Benchmark for YbFe2O4 (R-3m)

### Volume
| source | value | notes |
|---|---|---|
| r²SCAN+U | 12.44 Å³/atom | calculated |
| optB88-vdW | 12.33 Å³/atom | calculated |
| GGA-PBEsol | 11.91 Å³/atom | calculated |
| RPBE | 12.9 Å³/atom | calculated |
| PBE+U | 12.79 Å³/atom | calculated |
| r²SCAN | 12.18 Å³/atom | calculated |
| r²SCAN+D4 | 12.09 Å³/atom | calculated |
| r²SCAN+rVV10 | 12.06 Å³/atom | calculated |
| B3LYP | 12.51 Å³/atom | calculated |
| GGA-PBE | 12.47 Å³/atom | calculated |
| DFT-LDA | 11.39 Å³/atom | calculated |
| rev-vdW-DF2 | 11.98 Å³/atom | calculated |
| SOGGA11 | 12.32 Å³/atom | calculated |
| BLYP | 12.87 Å³/atom | calculated |
| experiment | 12.33 Å³/atom | diffraction |

### Lattice constant c
| source | value | notes |
|---|---|---|
| GGA-PBEsol | 24.14 Å | calculated |
| r²SCAN+rVV10 | 24.89 Å | calculated |
| optB88-vdW | 25.27 Å | calculated |
| GGA-PBE | 25.47 Å | calculated |
| BLYP | 25.81 Å | calculated |
| DFT-LDA | 24.29 Å | calculated |
| vdW-DF-cx | 24.76 Å | calculated |
| revPBE | 25.66 Å | calculated |
| r²SCAN0 | 24.72 Å | calculated |
| r²SCAN+D4 | 24.91 Å | calculated |
| B3LYP | 25.07 Å | calculated |
| r²SCAN | 24.97 Å | calculated |
| vdW-DF2 | 25.87 Å | calculated |
| RPBE | 25.73 Å | calculated |
| experiment | 25.2 Å | 298 K, powder x-ray diffraction |

### Lattice constant a
| source | value | notes |
|---|---|---|
| vdW-DF2 | 3.539 Å | calculated |
| GGA-PBEsol | 3.404 Å | calculated |
| r²SCAN | 3.439 Å | calculated |
| r²SCAN+D3 | 3.432 Å | calculated |
| BLYP | 3.478 Å | calculated |
| r²SCAN+D4 | 3.43 Å | calculated |
| DFT-LDA | 3.372 Å | calculated |
| r²SCAN0 | 3.452 Å | calculated |
| vdW-DF-cx | 3.455 Å | calculated |
| r²SCAN+rVV10 | 3.428 Å | calculated |
| B3LYP | 3.479 Å | calculated |
| revPBE | 3.476 Å | calculated |
| RPBE | 3.487 Å | calculated |
| GGA-PBE | 3.446 Å | calculated |
| experiment | 3.452 Å | (1,1)-type |
| experiment | 3.455 Å | X-ray diffraction |